Simulation summary

Formula & Symmetry & System & Method & Remark & Highest Γ-point phonon frequency [cm-1] & expt. \\
\hline
HfTi5Mo2Ga4 & C2/m & - & PET-OMAD-S (machine-learned potential) & without LO-TO splitting & 299 & - \\
rubidium gold silicide RbAu$_{3}$Si & R3m & (11-20) in-plane biaxial strain of +1% & PET-OMat-S (machine-learned potential) & without LO-TO splitting & 266 & - \\
YCu intermetallic & P6$_{3}$/mmc & - & r2SCAN & without LO-TO splitting & 288 & - \\
NbW & Fd-3m & -1% uniaxial strain along [001] & PBEsol & without LO-TO splitting & 255 & - \\
RuNiCu$_{2}$Al$_{4}$ intermetallic & Pmmm & - & SevenNet-l3i5 (machine-learned potential) & without LO-TO splitting & 329 & - \\
yttrium oxide Y$_{2}$O$_{3}$ & Pbcn & - & r2SCAN & without LO-TO splitting & 574 & Y2O3 (Ia-3): highest zone-centre phonon 592 cm⁻¹ (powder, Raman) \\
ruthenium palladium nickel silicide RuPdNi$_{2}$Si$_{2}$ & P4mm & - & PBEsol & without LO-TO splitting & 425 & - \\
Zn$_{4}$HgSSe$_{4}$ & R3m & - & PBEsol & without LO-TO splitting & 313 & - \\